DFT results

- MgZn2Se3 (#44): MACE-MPA-0 (machine-learned potential) V/N 25 Å^3/atom
- Al2NP (P3m1): LDA V/N 15 Å^3/atom
- MgGa2O4 (#160): GFN1-xTB (tight binding) V/N 11 Å^3/atom
- Mg2Sn3O8 (C2/m): PBEsol V/N 13 Å^3/atom
- Pb5S2Se2Te (#166): MACE-MPA-0 (machine-learned potential) V/N 30 Å^3/atom
- Y4PS3 (Pm-3m): PBE V/N 22 Å^3/atom
- ε-HfH2 (#139): PET-MAD-S 1.6 (machine-learned potential) (remark: doubtful: it relaxed to a cell whose proportions differ from the given one's by over 8%) V/N 9 Å^3/atom [lab value: volume = 8.77 Å³/atom (diffraction)]
- GaAlP2 (#115): PET-MAD-S 1.6 (machine-learned potential) V/N 20 Å^3/atom
- CdSiAs2 (R3m): PBE+D3(BJ) V/N 25 Å^3/atom
- Ba2TiSnO6 (P4/mmm): r2SCAN V/N 13 Å^3/atom
- 3C-AlN: r2SCAN V/N 10 Å^3/atom [lab value: AlN (P63mc): volume = 10.43 Å³/atom (diffraction)]
- MgPbO2 (#99): MACE-MPA-0+D3(BJ) (machine-learned potential) V/N 17 Å^3/atom
- BSb (F-43m): PET-OMAD-S (machine-learned potential) V/N 18 Å^3/atom
- alpha-LiGaO2: PBEsol V/N 9 Å^3/atom [lab value: LiGaO2 (Pna21): volume = 10.75 Å³/atom (diffraction)]
- Si2GeC (#186): r2SCAN V/N 15 Å^3/atom
- In2Ga3As3Sb2 (#8): PBE V/N 29 Å^3/atom
- CdO (#225): PBE+D3(BJ) V/N 13 Å^3/atom [lab value: volume = 12.94 Å³/atom (diffraction)]
- PtTe (#166): MACE-MPA-0 (machine-learned potential) V/N 24 Å^3/atom [lab value: volume = 22.65 Å³/atom (diffraction)]
- TiGeSi2O8 (#5): PBEsol+U V/N 14 Å^3/atom
- Ga3As2Sb (#44): PBE V/N 26 Å^3/atom
- GeSi2N4 (#9): PET-OMat-S (machine-learned potential) V/N 10 Å^3/atom
- In6SbAs4P (#8): r2SCAN V/N 29 Å^3/atom
- CrMoN2 (#164): PBEsol V/N 9 Å^3/atom
- Al2CS (R3m): LDA V/N 15 Å^3/atom
- Cd3ZnTeSe3 (#160): SevenNet-0 (machine-learned potential) V/N 30 Å^3/atom
- CuAu-ordered Ga2SbAs (#115): PET-OMat-S (machine-learned potential) V/N 27 Å^3/atom
- Rb2Pd3Se4 (#70): PET-OMAD-S+D3(BJ) (machine-learned potential) V/N 24 Å^3/atom
- Na2AuAs (#63): revPBE+D3(BJ) V/N 21 Å^3/atom
- full-Heusler MnFe2Si: LDA V/N 10 Å^3/atom [lab value: volume = 10.92 Å³/atom (diffraction)]
- GeSi4C (#156): PBEsol V/N 17 Å^3/atom
- InGaAl3P2As3 (#8): MACE-MPA-0 (machine-learned potential) V/N 23 Å^3/atom
- NiCuSi (#216): PET-OMat-S (machine-learned potential) V/N 13 Å^3/atom